First-principles data

[r²SCAN] ZrCo2As2 (I4/mmm): lattice constant a = 3.838 angstrom, cell length c = 9.866 angstrom, volumetric mass density = 8.204 g/cm³, average nearest-neighbour interatomic distance = 2.417 angstrom
[HSE06] L10 MnPd (P4/mmm), +3% uniaxial strain along [001]: cell volume per atom = 16 Å^3/atom; vs lab value: unstrained MnPd (P4/mmm): volume 14.84 Å³/atom (diffraction)
[r²SCAN] HfSi5C6 (R3), +1.5% biaxial strain in the (0001) plane: total energy per atom referenced to zero strain = 7.861 meV per atom, mean in-plane normal stress in the tension-positive convention = 7.389 GPa
[PET-MAD-S 1.6 (machine-learned potential)] Cd3HgSe2STe (Cm): bulk modulus K = 46 GPa